r²SCAN predicts that orthorhombic Ca2Al4Si5O18 (Cccm, No. 66) has a bulk modulus of 128 GPa.
r²SCAN predicts that orthorhombic Ca3AlSb3 (Pnma, No. 62) has a bulk modulus of 41 GPa. Experiment gives it a bulk modulus of 39.1 GPa (polycrystal, 300 K, ultrasonic sound velocities).
r²SCAN gives rhombohedral Ti5Si (R32, No. 155) a bulk modulus of 129 GPa.
r²SCAN gives orthorhombic ruthenium diboride a bulk modulus of 297 GPa. Experimentally, RuB2 (Pmmn) has a bulk modulus of 281 GPa (X-ray diffraction under pressure).
r²SCAN gives Ca3Ga2N4 (C2/c) a bulk modulus of 117 GPa.
r²SCAN gives NaBa2O (Cmme) a bulk modulus of 10 GPa.
r²SCAN predicts that M′-samarium tantalate has a bulk modulus of 163 GPa.
r2SCAN+rVV10 predicts that tetragonal BiCu3Se4 (I-42m, No. 121) has a bulk modulus of 67 GPa.
r2SCAN+U gives tetragonal AgUF6 (P42/m, No. 84) a bulk modulus of 42 GPa.
r2SCAN+rVV10 gives rhombohedral LiSnAs (R-3m, No. 166) a bulk modulus of 44 GPa.
r²SCAN gives hexagonal Sc3SiN2 (P63/mmc, No. 194) a bulk modulus of 153 GPa.
r²SCAN gives DyAuTl2 (I4/mmm) a bulk modulus of 65 GPa.
r²SCAN gives rhombohedral LiScS2 (R-3m, No. 166) a bulk modulus of 59 GPa.
r2SCAN+U predicts that tetragonal Ga2VO4 (P4122, No. 91) has a bulk modulus of 203 GPa.
r²SCAN predicts that trigonal BaNi2F6 (P-31m, No. 162) has a bulk modulus of 72 GPa.
r²SCAN predicts that TbRhSb (Pnma) has a bulk modulus of 121 GPa.
r2SCAN+rVV10 predicts that orthorhombic ScCuIn2 (Cmcm, No. 63) has a bulk modulus of 89 GPa.
r²SCAN gives tetragonal U2Co2In (P4/mbm, No. 127) a bulk modulus of 90 GPa.
r²SCAN gives orthorhombic CuAl5 (Cmcm, No. 63) a bulk modulus of 97 GPa.
r²SCAN predicts that trigonal LiAgGeF6 (P-31c, No. 163) has a bulk modulus of 46 GPa.
r2SCAN+U gives monoclinic Cr4O(PO4)2 (P21/c, No. 14) a bulk modulus of 105 GPa.
r2SCAN+U gives monoclinic Cd2Pd3O8 (C2/m, No. 12) a bulk modulus of 137 GPa.
r2SCAN+rVV10 predicts that Cu2HgSiTe2Se2 (C2) has a bulk modulus of 62 GPa.
r²SCAN predicts that orthorhombic SmPd2Ga (Pnma, No. 62) has a bulk modulus of 114 GPa.